Within r²SCAN, a (11-20) film of KO3Br (about 12 Å thick) is found to have an electron affinity of 2.19 eV. The (100) surface of orthorhombic ZnSiN2 (Pna21) (5.2 Å film) was studied in PBEsol, where its electron affinity equals 3.32 eV. Within PBE, the (0 1 0) Ge3SSeTe surface (Cm, No. 8) (10.0 Å slab) is found to have an electron affinity of 4.25 eV. the (11-20) CaGaGeH surface (P3m1, No. 156) (8.3 Å slab) was studied in optB86b-vdW, where its electron affinity equals 3.67 eV. In experiments on GeS (Pnma), the electron affinity is 4.11 eV (photoemission ionisation energy minus band gap). Within HSE06, a sheet of orthorhombic GeS (Pnma) (3 layers) is found to have an electron affinity of 3.29 eV. the (0 1 0) Al2GaSb3 surface (Imm2, No. 44) (13.0 Å slab) was studied in HSE06, where its electron affinity equals 3.91 eV. The (11-20) surface of CaCuP (P63/mmc) (4.0 Å film) was studied in r²SCAN, where its electron affinity equals 2.76 eV. the (11-20) GeMgN2 surface (R3m, No. 160) (9.6 Å slab) was studied in LDA, where its electron affinity equals 4.41 eV. A 2D sheet of Ge3MgO6Sn2 was studied in HSE06 (remark: doubtful), where its electron affinity equals 2.39 eV. Within HSE06@PBE, the (0 1 0) Al2AsGaP2 surface (Imm2, No. 44) (17.8 Å slab) is found to have an electron affinity of 4.02 eV. the (11-20) HPSr2 surface (P3m1, No. 156) (6.6 Å slab) was studied in HSE06, where its electron affinity equals 1.90 eV. Within PBEsol, the (110) surface of YAl2N3 (Cmc21) (10.0 Å film) is found to have an electron affinity of 1.73 eV.